{"formula": "Pd5AgS", "sg": "P4/mmm", "xc": "r2SCAN+rVV10", "remark": "doubtful", "density of states within about 0.2 eV of the Fermi level [states/eV per atom]": 0.504}
{"formula": "TiTaZn4", "sg": "P4/mmm", "case": "constrained to the TiVZn4 lattice", "xc": "r2SCAN", "density of states within about 0.2 eV of the Fermi level [states/eV per atom]": 0.427, "Drude plasma energy (mean over directions) [eV]": 5.479, "Drude plasma energy (in the basal plane) [eV]": 6.061, "Drude plasma energy (along c) [eV]": 4.073, "resistivity times mean free path, ρλ (mean over directions) [10⁻¹⁶ Ω m²]": 11.04, "resistivity times mean free path, ρλ (in the basal plane) [10⁻¹⁶ Ω m²]": 8.934}
{"formula": "YHBrI", "sg": "P63mc", "xc": "MACE-MPA-0+D3(BJ) (machine-learned potential)", "volume [Å³ per atom]": 24}
{"formula": "ordered TlBr0.6I0.4", "sg": "C2/m", "xc": "HSE06", "calculated band gap [eV]": 2.7}
{"formula": "ZrMo2O8", "sg": "Pmn21", "case": "under uniaxial strain of +1% in the [001] direction", "xc": "r2SCAN", "lattice constant a [Å]": 5.899, "lattice constant b [Å]": 7.309, "lattice constant c [Å]": 9.286, "density [g/cm³]": 3.410, "mean distance to the nearest neighbour [Å]": 1.783, "shortest distance from Mo to its first shell of neighbours [Å]": 1.691, "measured": "ZrMo2O8 (Pmn21): a = 5.88, b = 7.316, c = 9.139 Å (295 K, time-of-flight neutron powder diffraction, on the paper's own axes); unstrained ZrMo2O8 (monoclinic, C2/c): density 4.771 g/cm³ (powder, X-ray density, X-ray diffraction)"}
{"formula": "CuAu-ordered CuInS2", "sg": "P-4m2", "case": "+1% biaxial strain in the (100) plane", "xc": "BEEF-vdW", "volume [Å³ per atom]": 23, "measured": "unstrained CuInS2 (I-42d): volume 21.20 Å³/atom (diffraction)"}
{"formula": "MgV2Te4", "sg": "C2/m", "xc": "r2SCAN", "remark": "without LO-TO splitting", "highest zone-center phonon [cm⁻¹]": 259}
{"formula": "Cu2CdGeSe2S2", "sg": "P1", "xc": "MACE-MPA-0 (machine-learned potential)", "lowest optical phonon at the zone centre (negative if imaginary) [cm⁻¹]": 61.11}
{"formula": "ordered In0.625Al0.375As", "sg": "Cm", "xc": "PBEsol", "volume [Å³ per atom]": 26}
{"formula": "Ba3SeO6", "sg": "R-3", "xc": "PBE0", "elastic constant C44 [GPa]": 40.77, "Poisson's ratio (Hill average)": 0.393, "longitudinal speed of sound in a polycrystal [km/s]": 4.728, "transverse speed of sound in a polycrystal [km/s]": 1.986, "elastic Debye temperature [K]": 267.1}
{"formula": "Mg3AuAl3Si2", "sg": "P-62m", "xc": "rVV10", "formation energy [eV per atom]": -0.2}
{"formula": "Y2Ni2In", "sg": "Immm", "xc": "r2SCAN", "density of states within about 0.2 eV of the Fermi level [states/eV per atom]": 0.679}
{"formula": "NaCuC2", "sg": "P4/mmm", "xc": "PBEsol", "elastic constant C33 [GPa]": 466.4, "elastic constant C44 [GPa]": 3.14, "Poisson's ratio (Hill average)": 0.287}
{"formula": "SO2", "sg": "P1", "case": "under an applied pressure of 2 GPa", "xc": "r2SCAN+D3(BJ)-ATM", "volume [Å³ per atom]": 15, "measured": "SO2 (Aea2) at ambient pressure: volume 18.45 Å³/atom (143 K, diffraction)"}
{"formula": "ordered Ga0.5Al0.5N", "sg": "R3m", "case": "(10-10) plane strained biaxially by -1%", "xc": "HSE06", "calculated smallest direct gap [eV]": 3.983}
{"formula": "InGaSeTe", "sg": "P1", "xc": "SCAN+rVV10", "volume [Å³ per atom]": 29}